{"compound": "C5H4P2O3Se2", "space_group": "P-1", "system": "at 2 GPa", "method": "r²SCAN+D4", "harmonic mean of the directional hole effective masses [mₑ]": 1.625}
{"compound": "WAs4", "space_group": "C2/c, No. 15", "method": "PBEsol", "elastic Debye temperature θD [K]": 332.8}
{"compound": "LuPo (lutetium polonide)", "space_group": "P63/mmc, No. 194", "method": "r²SCAN+rVV10", "calculated band gap [eV]": 0.00}
{"compound": "Li4Ga2Al2Se3S5", "space_group": "P1, No. 1", "method": "HSE06", "calculated band gap [eV]": 4.15}
{"compound": "Ca2AuGe2", "space_group": "C2/m, No. 12", "method": "PBEsol", "volume per atom [Å³ per atom]": 22.0}
{"compound": "KCrS2O8", "space_group": "P-3, No. 147", "method": "PBEsol", "net magnetization [μ_B/atom]": 0.25, "lab value": "saturation moment per atom 0.25 μB (powder, 1.8 K, magnetisation against field)"}
{"compound": "La3AuO6", "space_group": "P2/m", "method": "PBEsol", "compression modulus [GPa]": 124}
{"compound": "NbSn2S2Se4", "space_group": "P3m1, No. 156", "system": "+2.4% isotropic strain within the (0001) plane", "method": "WC", "average DOS within approximately ±0.2 eV of the Fermi level [states/eV per atom]": 0.533}